Calculated properties

## α-Mg2V2O7, point defect Mo_V, Wyckoff position 4e at (0.36, 0.74, 0.03)
r2SCAN with HSE06 band edges results
remark: further charges may be stable
no-phonon line energy for hole trapping by the defect in charge state 0: 3.63 eV
structural relaxation energy after a defect of charge 0 captures a hole: 0.57 eV
average vibrational quantum for hole capture by a center of charge 0: 91 meV
lower bound on the electron–phonon coupling strength (Huang–Rhys S) for hole capture at defect charge 0: 6.2
classical hole capture barrier (q = 0): 4.16 eV
photoluminescence peak energy for radiative recombination of a valence-band hole with the defect in charge state 0: 3.07 eV

## β-Si3N4 (P63/m), O_N-C_N
HSE results
remark: C_N–O_N(-2) has rearranged away from the named sites; the host may rearrange around C_N–O_N(-2); the host may rearrange around O_N(-3); some electrons of O_N(-3) may be the host's own
pairing energy (isolated defects minus complex) for Fermi energy at the conduction band edge: -1.51 eV

## VGaO3 (C2/c), random substitutional alloy
r2SCAN+U results
volume per atom: 9.9 A^3/atom

## alpha-As2Se3, point defect As_i
r2SCAN+rVV10 with HSE06 band edges results
remark: further charges may be stable
number of unpaired electrons in the +3 charge state: 0.00
number of unpaired electrons in the +2 charge state: 1
number of unpaired electrons in the +1 charge state: 0.00

## rhombohedral SrCu4As2 (R-3m), (10-11)-oriented surface, outermost layer Cu, subsurface As
r²SCAN results
Δz of surface Cu (positive away from the slab center): -0.04 Å

## CuAlxB1−xSe2 (x = 0.75) (I-42d), random substitutional alloy
r²SCAN results
average aluminum–selenium nearest-neighbour (NN) separation: 2.39 Å
average boron–selenium nearest-neighbour (NN) separation: 2.12 Å

## monoclinic Bi2Si2O7 (C2/m), point defect N_O, Wyckoff 8j, x = 0.25, y = 0.15, z = 0.25
HSE results
remark: further charges may be stable
(0/−1) defect level above the top of the valence band: 0.81 eV
(0/−1) defect level below the bottom of the conduction band: 2.67 eV

## Pb6B10O21 (P-1), Cl on O's site, site 2i at 0.45 0.78 0.47, in the growth that favours it most
r2SCAN with HSE06 band edges results
remark: further charges may be stable
formation energy with the Fermi level at midgap: 1.80 eV

## tetragonal PbSnTe2 (P4/mmm), (110)-oriented surface, outermost layer PbSnTe2, subsurface PbSnTe2, from the bulk band edges
HSE results
IP: 4.11 eV

## orthorhombic Li5AlO4 (Pbca), point defect Li_Al
r2SCAN with HSE06 band edges results
remark: further charges may be stable
zero-phonon line energy E_ZPL for capture of an electron by the defect with charge -1: 3.21 eV
relaxation energy for electron capture in charge state -1: 1.08 eV
mean energy of the phonons coupled to electron capture by a center of charge -1: 75 meV
lower-bound Huang-Rhys factor for capture of an electron by the defect with charge -1: 14.4
classical barrier for electron capture by multiphonon emission at a center of charge -1: 1.06 eV
emission peak energy for radiative electron capture in charge state -1: 2.13 eV

## 2H-WSe2 (P63/mmc), V_Se-V_Se
HSE results
(0/−1) defect level above the top of the valence band: 1.07 eV
(0/−1) defect level below the bottom of the conduction band: 0.38 eV

## spinel Mg2SiO4, (110)-oriented surface, outermost layer a half-occupied layer of MgO2, subsurface MgSiO2
r²SCAN results
occupied surface-state energy relative to the VBM: 0.78 eV
energy of the lowest unoccupied surface state below the CBM: 0.95 eV
scalar surface stress ½ Tr f (positive if tensile): -2.4 N/m

## hexagonal MoTe2 (P-6m2), point defect Nb_Mo, 2h (1/3, 2/3, z) site with z = 0.32
r2SCAN+rVV10 with HSE06 band edges results
(0/−1) defect level above the top of the valence band: 0.32 eV
(0/−1) defect level below the bottom of the conduction band: 0.96 eV

## orthorhombic ZrGeTe4 (Cmc21), point defect V_Ge
r2SCAN+rVV10 with HSE06 band edges results
number of unpaired electrons in the 0 charge state: 0.00
number of unpaired electrons in the -1 charge state: 1
number of unpaired electrons in the -2 charge state: 0.00

## brannerite-type ZnV2O6, interstitial vanadium
r2SCAN with HSE06 band edges results
remark: further charges may be stable
number of unpaired electrons in the +5 charge state: 0.00
number of unpaired electrons in the +4 charge state: 1
number of unpaired electrons in the +3 charge state: 2
number of unpaired electrons in the +2 charge state: 3
number of unpaired electrons in the +1 charge state: 2

## Mg3ZnO4 (Cmmm), interstitial O
r2SCAN with HSE06 band edges results
(0/−2) defect level above the top of the valence band: 4.39 eV
(0/−2) defect level below the bottom of the conduction band: 0.90 eV

## bandylite (Cu[B(OH)4]Cl), (102)-oriented surface, outermost layer a half-occupied layer of H, subsurface O (out of OH), a half-occupied layer of Cu2O2H2Cl2, H (out of OH), BO, O, a half-occupied layer of H and 2 H
r²SCAN results
site-projected magnetic moment of the outermost Cu atoms: 0.67 μ_B

## Nb3Te (Pm-3n), (110) surface, ending in half a plane of Te over Nb
r²SCAN results
E_vac − E_F: 3.91 eV

## monoclinic MnFeB2 (P21/m), (001)-oriented surface, outermost layer Mn, subsurface B
r²SCAN results
E_vac − E_F: 3.37 eV

## orthorhombic LaPd (Cmcm)
r²SCAN results
E_form: -0.84 eV/atom
measured: formation enthalpy = -150 kJ/mol (298 K, high temperature calorimetry)

## tetragonal SrTiO3 (P4mm), (100)-oriented surface, outermost layer a half-occupied layer of TiO2, subsurface SrO, from the bulk band edges
r²SCAN results
IP: 5.79 eV
measured: SrTiO3 (cubic perovskite, Pm-3m): ionisation energy = 7.5 eV ((001) face, photoelectron spectroscopy)

## diamond cubic Si (Fd-3m), point defect Au_Si
r2SCAN with HSE06 band edges results
full width at half maximum of the emission band at 300 K for electron capture at charge +1: 0.21 eV

## monoclinic CaO2 (C2/c), point defect V_O
r2SCAN with HSE06 band edges results
(0/−1) defect level above the top of the valence band: 2.25 eV
(0/−1) defect level below the bottom of the conduction band: 2.92 eV
(−1/−2) defect level above the top of the valence band: 2.50 eV
(−1/−2) defect level below the bottom of the conduction band: 2.67 eV

## Na3NdSc2Te6 (C2/m), Sc on Nd's site, in the growth that favours it most
r2SCAN+rVV10 with HSE06 band edges results
formation energy with the Fermi level at midgap: -0.08 eV

## monoclinic Ge(SeO3)2 (P21/c), (001)-oriented surface, outermost layer O, subsurface Se, from the bulk band edges
r²SCAN results
IP: 8.47 eV

## triclinic C14H14Cl2CuN2 (P-1)
r2SCAN+rVV10 results
volume per atom: 10.3 A^3/atom

## Ba3NdRu2O9 (P63/mmc), neutral Ba vacancy, site 4f at 1/3 2/3 0.11, Ba-rich
r²SCAN results
formation energy: 6.05 eV

## rhombohedral FeF3 (R-3c), (10-14) surface, ending in F over FeF, from the bulk band edges
r2SCAN+U results
EA: 7.13 eV

## monoclinic ZrO2 (P21/c), Si_Zr-Mg_Zr
r²SCAN results
pairing energy (isolated defects minus complex) for Mg_Zr^-2 + Si_Zr^0 -> (Mg_Zr–Si_Zr)^-2: 0.53 eV

## α-GaN, point defect Mo_i
r2SCAN with HSE06 band edges results
remark: further charges may be stable
zero-phonon line energy E_ZPL for capture of an electron by the defect with charge +3: 1.66 eV
relaxation energy for electron capture in charge state +3: 0.59 eV
mean energy of the phonons coupled to electron capture by a center of charge +3: 62 meV
lower-bound Huang-Rhys factor for capture of an electron by the defect with charge +3: 9.6
classical barrier for electron capture by multiphonon emission at a center of charge +3: 0.48 eV
emission peak energy for radiative electron capture in charge state +3: 1.06 eV

## Ca2Ge (Fm-3m), Cr on Ca's site
r2SCAN with HSE06 band edges results
number of unpaired electrons in the +2 charge state: 2
number of unpaired electrons in the +1 charge state: 3
number of unpaired electrons in the 0 charge state: 4
number of unpaired electrons in the -1 charge state: 5

## monoclinic AuPO4 (C2/c), (001)-oriented surface, outermost layer a half-occupied layer of Au, subsurface O
r²SCAN results
occupied surface-state energy relative to the VBM: 0.15 eV
energy of the lowest unoccupied surface state below the CBM: 1.42 eV
scalar surface stress ½ Tr f (positive if tensile): 0.0 N/m